DFT results

[GGA-PBEsol] I2PdSe (P-1) (remark: without LO-TO splitting): top zone-centre optical mode = 236 cm-1
[SevenNet-l3i5 (machine-learned potential)] F6GaLiTl2(11-20) (P-3m1), slab thickness = 5.9 Å: surface energy = 0.06 J m⁻²
[GGA-PBEsol] Ag7Pt5 (Pm), neutral antisite platinum on the silver sublattice (Pt_Ag) (site 3 of 7), 36-atom cell, Pt-rich growth conditions: formation enthalpy = 0.16 eV
[PET-OMat-S (machine-learned potential)] As4Cd2Ge (Pnma), copper atom occupying a germanium lattice site (Cu_Ge), sublattice concentration 1/4: ΔE_sub = 1.37 eV
[PET-OMat-S (machine-learned potential)] IrMo4NiPt2 (Amm2): average volume per atom = 14.8 Å³/atom
[HSE] CaCu2MgP2(11-20) (P-3m1), slab thickness = 7.9 Å: electron affinity = 2.87 eV
[HSE] KTaN2 (I-42d): calculated largest gap near EF = 3.688 eV, calculated gap between the highest occupied and lowest unoccupied levels = 3.688 eV; vs measured: KTaN2 (Pbca): band gap 2.5 eV (powder, diffuse reflectance)
[r2SCAN+D3(BJ)] HfRh4Zn2Si (P4/mmm), Ge substituting for Si, 1 in 4: density of states N(E) averaged over approximately EF ± 0.4 eV = 0.231 states/eV per atom
[HSE12] I2OTh (R3m), isolated sheet, 4-layer slab: electron affinity = 3.78 eV
[GGA-PBEsol] MgLaIr2Ge2 (P-3m1), (10-10) surface, 15.0 Å film: density of states N(E) averaged over approximately EF ± 0.2 eV = 0.551 states/eV per atom
[HSE] Au8AgZn6, (0001) film, about 11 Å thick (on the ordered crystal's own axes): density of states N(E) averaged over approximately EF ± 0.2 eV = 0.252 states/eV per atom
[GGA-PBEsol] CZr3(11-20) (R-3m), slab thickness = 6.5 Å: vacuum work function = 3.19 eV
[mBEEF] In2Pd2Sc (P-3m1): density of states N(E) averaged over approximately EF ± 0.4 eV = 0.342 states/eV per atom
[MS-PBEl] As2Ni8Sn(100) (P-1), slab thickness = 4.1 Å: vacuum work function = 4.49 eV
[DFT-LDA] YNi2Al2 (I4/mmm), (100) surface, 3.9 Å film: vacuum work function = 4.18 eV
[r²SCAN] As2Ga4PSb (Amm2), neutral antisite arsenic on the phosphorus sublattice (As_P), 32 atoms per supercell, pure elements as reference: formation enthalpy = -0.02 eV
[r²SCAN] AgAl2CuS4(100) (I-42m), slab thickness = 5.3 Å: surface energy = 1.18 J m⁻²
[DFT-LDA] Al2Cd9O24Zn13 (P3), distant dopant pair: highest spin moment of any atom = 0.000 μB
[HSE] KAgRuCl6 (P312), neutral K interstitial, 27-atom cell (remark: doubtful: the cells may be in different spin or electronic states, so their differences needn't come from the stated change): calculated largest gap near EF = 1.054 eV
[r²SCAN] Br2IK (R-3m), neutral vacant potassium site (Va_K), 28-atom supercell: net μ_spin per cell = 0.938 μB, highest spin moment of any atom = 0.063 μB
[r²SCAN] F3H5Lu8O8 (R3m): average volume per atom = 12.0 Å³/atom
[DFT-LDA] MoTe2 (P-6m2): mh* (harmonic average over directions) = 0.891 mₑ
[GGA-PBEsol] AgCu3Hf4Mg4Zn4 (P-43m): average volume per atom = 16.4 Å³/atom
[HSE] AlMnPt2, (110) thin film, ca. 12 Å thick, outermost aluminum exchanged for zinc: magnetic moment = 1.18 μB per atom
[HISS] C2HfTi3 (P6_3/mmc), neutral vacant hafnium site (Va_Hf), 48-atom supercell: density of states N(E) averaged over approximately EF ± 0.4 eV = 0.423 states/eV per atom
[r²SCAN] TaPdNiTe3 (P21/m), sheet, 1 layer: calculated E_gap = 0.00 eV
[GGA-PBEsol] Al5Pd (I4/mcm), tin atom occupying an aluminum lattice site (Sn_Al) (9-fold site), sublattice concentration 1/40: ΔE_sub = 0.27 eV
[GGA-PBEsol] AuCNi3 (Pm-3m), neutral antisite nickel on the gold sublattice (Ni_Au), 35 atoms per supercell, pure elements as reference: formation enthalpy = 0.43 eV
[r²SCAN] NiAs-type MgTe (P6_3/mmc), beryllium atom occupying a magnesium lattice site (Be_Mg), Be doping level: 5.56%: calculated largest gap near EF = 1.363 eV, calculated gap between the highest occupied and lowest unoccupied levels = 1.363 eV; vs measured: undoped MgTe (phase not stated): band gap 3.5 eV (approximate value)
[GGA-PBEsol] Ag3Pt2Sc3 (P-62m): bulk modulus K = 111 GPa
[GGA-PBEsol] Br3CsPb (P4/mbm): calculated E_gap = 1.64 eV
[WC] MoSi10Ta2W2 (Fmm2), tin atom occupying a tantalum lattice site (Sn_Ta) (site 1 of 2), sublattice concentration 1/6: density of states N(E) averaged over approximately EF ± 0.4 eV = 0.193 states/eV per atom